Al4GeC2 (space group No. 227); PET-MAD, harmonic, on a structure that the potential relaxed and DFT didn't; minimum optical mode frequency at Γ from a machine-learning force field (MLFF, imaginary modes negative) 161 1/cm; highest Γ-point phonon frequency without LO-TO splitting (machine-learning potential) 730 1/cm; MLIP-predicted frequency of the softest cell-doubling mode (negative for an unstable mode) 111 1/cm; MLIP minimum phonon frequency ω_min (negative if imaginary, otherwise 0) 0 1/cm; highest phonon frequency from a machine-learned interatomic potential 732 1/cm; average phonon frequency from a machine-learning interatomic potential 366 1/cm
Sn4As2Se (space group No. 63); PET-MAD, harmonic, on a structure that the potential relaxed and DFT didn't; minimum optical mode frequency at Γ from a machine-learning force field (MLFF, imaginary modes negative) -29 1/cm; highest Γ-point phonon frequency without LO-TO splitting (machine-learning potential) 169 1/cm; MLIP-predicted frequency of the softest cell-doubling mode (negative for an unstable mode) -24 1/cm; MLIP minimum phonon frequency ω_min (negative if imaginary, otherwise 0) -29 1/cm; highest phonon frequency from a machine-learned interatomic potential 169 1/cm
ScRhCu2 (space group No. 143); PET-MAD, harmonic, on a structure that the potential relaxed and DFT didn't; minimum optical mode frequency at Γ from a machine-learning force field (MLFF, imaginary modes negative) 13 1/cm; highest Γ-point phonon frequency without LO-TO splitting (machine-learning potential) 285 1/cm; MLIP-predicted frequency of the softest cell-doubling mode (negative for an unstable mode) 7 1/cm; MLIP minimum phonon frequency ω_min (negative if imaginary, otherwise 0) 0 1/cm; highest phonon frequency from a machine-learned interatomic potential 322 1/cm; average phonon frequency from a machine-learning interatomic potential 169 1/cm
Ga3S4 (space group No. 58); PET-MAD, harmonic, on a structure that the potential relaxed and DFT didn't; minimum optical mode frequency at Γ from a machine-learning force field (MLFF, imaginary modes negative) 29 1/cm; highest Γ-point phonon frequency without LO-TO splitting (machine-learning potential) 432 1/cm; MLIP-predicted frequency of the softest cell-doubling mode (negative for an unstable mode) 16 1/cm; MLIP minimum phonon frequency ω_min (negative if imaginary, otherwise 0) 0 1/cm; highest phonon frequency from a machine-learned interatomic potential 432 1/cm; average phonon frequency from a machine-learning interatomic potential 221 1/cm
Zn2ZrO4 (space group No. 7); PET-MAD, harmonic, on a structure that the potential relaxed and DFT didn't; minimum optical mode frequency at Γ from a machine-learning force field (MLFF, imaginary modes negative) 43 1/cm; highest Γ-point phonon frequency without LO-TO splitting (machine-learning potential) 760 1/cm; MLIP-predicted frequency of the softest cell-doubling mode (negative for an unstable mode) 20 1/cm; MLIP minimum phonon frequency ω_min (negative if imaginary, otherwise 0) 0 1/cm; highest phonon frequency from a machine-learned interatomic potential 760 1/cm; average phonon frequency from a machine-learning interatomic potential 342 1/cm
Nb2Rh2B3 (space group P63/mmc); PET-MAD, harmonic, on a structure that the potential relaxed and DFT didn't; minimum optical mode frequency at Γ from a machine-learning force field (MLFF, imaginary modes negative) 117 1/cm; highest Γ-point phonon frequency without LO-TO splitting (machine-learning potential) 872 1/cm; MLIP-predicted frequency of the softest cell-doubling mode (negative for an unstable mode) 62 1/cm; MLIP minimum phonon frequency ω_min (negative if imaginary, otherwise 0) 0 1/cm; highest phonon frequency from a machine-learned interatomic potential 872 1/cm; average phonon frequency from a machine-learning interatomic potential 356 1/cm
AgSbTe3 (space group No. 12); PET-MAD, harmonic, on a structure that the potential relaxed and DFT didn't; minimum optical mode frequency at Γ from a machine-learning force field (MLFF, imaginary modes negative) -22 1/cm; highest Γ-point phonon frequency without LO-TO splitting (machine-learning potential) 164 1/cm; MLIP-predicted frequency of the softest cell-doubling mode (negative for an unstable mode) -23 1/cm; MLIP minimum phonon frequency ω_min (negative if imaginary, otherwise 0) -23 1/cm; highest phonon frequency from a machine-learned interatomic potential 167 1/cm
Rb2(NH2)Cl (space group No. 11); a learned potential, harmonic, on a structure that the potential relaxed and DFT didn't; minimum optical mode frequency at Γ from a machine-learning force field (MLFF, imaginary modes negative) 45 1/cm; highest Γ-point phonon frequency without LO-TO splitting (machine-learning potential) 3451 1/cm; MLIP-predicted frequency of the softest cell-doubling mode (negative for an unstable mode) 29 1/cm; MLIP minimum phonon frequency ω_min (negative if imaginary, otherwise 0) 0 1/cm; highest phonon frequency from a machine-learned interatomic potential 3451 1/cm; average phonon frequency from a machine-learning interatomic potential 623 1/cm
ZrWO5 (space group No. 2); PET-MAD, harmonic, on a structure that the potential relaxed and DFT didn't; minimum optical mode frequency at Γ from a machine-learning force field (MLFF, imaginary modes negative) 23 1/cm; highest Γ-point phonon frequency without LO-TO splitting (machine-learning potential) 1021 1/cm; MLIP-predicted frequency of the softest cell-doubling mode (negative for an unstable mode) 11 1/cm; MLIP minimum phonon frequency ω_min (negative if imaginary, otherwise 0) 0 1/cm; highest phonon frequency from a machine-learned interatomic potential 1036 1/cm; average phonon frequency from a machine-learning interatomic potential 376 1/cm
V2O5 (space group C2/m); a learned potential, harmonic, on a structure that the potential relaxed and DFT didn't; minimum optical mode frequency at Γ from a machine-learning force field (MLFF, imaginary modes negative) 18 1/cm; highest Γ-point phonon frequency without LO-TO splitting (machine-learning potential) 1083 1/cm; MLIP-predicted frequency of the softest cell-doubling mode (negative for an unstable mode) 12 1/cm; MLIP minimum phonon frequency ω_min (negative if imaginary, otherwise 0) 0 1/cm; highest phonon frequency from a machine-learned interatomic potential 1085 1/cm; average phonon frequency from a machine-learning interatomic potential 420 1/cm [expt.: V2O5 (Pmmn): highest zone-centre phonon 992 cm⁻¹ (Raman spectroscopy)]
NbSn2Bi (space group C2); a learned potential, harmonic, on a structure that the potential relaxed and DFT didn't; minimum optical mode frequency at Γ from a machine-learning force field (MLFF, imaginary modes negative) 7 1/cm; highest Γ-point phonon frequency without LO-TO splitting (machine-learning potential) 260 1/cm; MLIP-predicted frequency of the softest cell-doubling mode (negative for an unstable mode) 3 1/cm; MLIP minimum phonon frequency ω_min (negative if imaginary, otherwise 0) 0 1/cm; highest phonon frequency from a machine-learned interatomic potential 260 1/cm; average phonon frequency from a machine-learning interatomic potential 118 1/cm
BaCo4Pt2 (space group P-3); PET-OMat, harmonic, on a structure that the potential relaxed and DFT didn't; minimum optical mode frequency at Γ from a machine-learning force field (MLFF, imaginary modes negative) 9 1/cm; highest Γ-point phonon frequency without LO-TO splitting (machine-learning potential) 263 1/cm; MLIP-predicted frequency of the softest cell-doubling mode (negative for an unstable mode) 6 1/cm; MLIP minimum phonon frequency ω_min (negative if imaginary, otherwise 0) 0 1/cm; highest phonon frequency from a machine-learned interatomic potential 263 1/cm; average phonon frequency from a machine-learning interatomic potential 149 1/cm
MgNi2Bi (space group No. 63); PET-OMat, harmonic, on a structure that the potential relaxed and DFT didn't; minimum optical mode frequency at Γ from a machine-learning force field (MLFF, imaginary modes negative) 49 1/cm; highest Γ-point phonon frequency without LO-TO splitting (machine-learning potential) 280 1/cm; MLIP-predicted frequency of the softest cell-doubling mode (negative for an unstable mode) 19 1/cm; MLIP minimum phonon frequency ω_min (negative if imaginary, otherwise 0) 0 1/cm; highest phonon frequency from a machine-learned interatomic potential 284 1/cm; average phonon frequency from a machine-learning interatomic potential 154 1/cm
CaAlSn5 (space group R-3m); PET-MAD, harmonic, on a structure that the potential relaxed and DFT didn't; minimum optical mode frequency at Γ from a machine-learning force field (MLFF, imaginary modes negative) 20 1/cm; highest Γ-point phonon frequency without LO-TO splitting (machine-learning potential) 263 1/cm; MLIP-predicted frequency of the softest cell-doubling mode (negative for an unstable mode) 11 1/cm; MLIP minimum phonon frequency ω_min (negative if imaginary, otherwise 0) 0 1/cm; highest phonon frequency from a machine-learned interatomic potential 285 1/cm; average phonon frequency from a machine-learning interatomic potential 135 1/cm
CuHfVO5 (space group Pnma); PET-MAD, harmonic, on a structure that the potential relaxed and DFT didn't; minimum optical mode frequency at Γ from a machine-learning force field (MLFF, imaginary modes negative) -73 1/cm; highest Γ-point phonon frequency without LO-TO splitting (machine-learning potential) 879 1/cm; MLIP-predicted frequency of the softest cell-doubling mode (negative for an unstable mode) -70 1/cm; MLIP minimum phonon frequency ω_min (negative if imaginary, otherwise 0) -73 1/cm; highest phonon frequency from a machine-learned interatomic potential 905 1/cm
Eu3Dy2Si3 (space group No. 140); PET-OMat, harmonic, on a structure that the potential relaxed and DFT didn't; minimum optical mode frequency at Γ from a machine-learning force field (MLFF, imaginary modes negative) -20 1/cm; highest Γ-point phonon frequency without LO-TO splitting (machine-learning potential) 354 1/cm; MLIP-predicted frequency of the softest cell-doubling mode (negative for an unstable mode) -20 1/cm; MLIP minimum phonon frequency ω_min (negative if imaginary, otherwise 0) -20 1/cm; highest phonon frequency from a machine-learned interatomic potential 354 1/cm